First-principles data

| compound | space group | functional | volume [Å³/atom] | experimental value |
|---|---|---|---|---|
| wurtzite cadmium monosulfide | #186 | PBE | 26.0 | volume 25.12 Å³/atom (diffraction) |